Calculated properties

We ran DFT-PBEsol on PbCaHf2O6 [Pmm2] and found that its ΔE_f is -3.02 eV/atom.
We ran SevenNet-l3i5 (machine-learned potential) on Fe4Co3Pd [Im-3m] and found that its ΔE_f is 0.01 eV/atom.
When Au4NBr [I-4m2] is calculated with DFT-r2SCAN, the ΔE_f is 0.55 eV/atom.
When WReS2Se2 [P3m1] is calculated with PBE+D3(BJ), the ΔE_f is -0.51 eV/atom.
We ran PW91 on Mg5Zn3S8 [R3m] and found that its ΔE_f is -1.21 eV/atom.
We ran DFT-PBE on TaNb2N3 [Immm] (remark: doubtful: it includes the strain energy of another functional's geometry) and found that its ΔE_f is -0.93 eV/atom.
When TaAs [I41md] is calculated with PET-OMAD-S (machine-learned potential), the ΔE_f is -0.60 eV/atom.
When NaCl-type RbH is calculated with DFT-PBEsol, the ΔE_f is -0.20 eV/atom. When it is measured, the formation enthalpy is -52.3 kJ/mol (powder, tabulated standard enthalpy of formation).